perovskite GdRhO<sub>3</sub> by r²SCAN => density 8.76 g/cm³, E<sub>hull</sub> (compound itself excluded from the hull) -57 meV per atom, crystal binding energy relative to isolated atoms 5.98 eV per atom
YMgAu2Sn2 (space group P-4m2), (110) surface, slab: large by RPBE => H adsorption energy (RPBE) 0.16 eV, *CO adsorption energy ΔE from RPBE -0.64 eV, RPBE adsorption energy of H relative to that of CO 0.80 eV
RbLuZr<sub>2</sub>O<sub>6</sub> (space group R-3, no. 148) by r²SCAN => calculated E<sub>g</sub>^dir 4.81 eV
Li<sub>3</sub>Zn<sub>4</sub>NbSe<sub>4</sub>S<sub>4</sub> (space group P-4, no. 81), Cu<sub>i</sub> by r²SCAN => change in total magnetization of the cell upon insertion of one Cu atom 1 μB
Cs3CaH5 (space group Immm) by an estimate of Ce³⁺'s light (PBEsol ΔSCF and a learned potential's force constants, scaled to measurement) => predicted energy of the 5d–4f luminescence of Ce³⁺ 1.85 eV
Cu<sub>5</sub>GaRuV<sub>6</sub>O<sub>23</sub> (space group P2<sub>1</sub>, no. 4) by r²SCAN+U+rVV10 => bulk elastic modulus 92 GPa
(111)-oriented lanthanum lutetium oxide surface (space group Ibca, no. 73) by r²SCAN => ionisation energy 5.07 eV
ScSiTe (space group P4/nmm, no. 129) by r²SCAN => ΔH<sub>f</sub> -0.78 eV per atom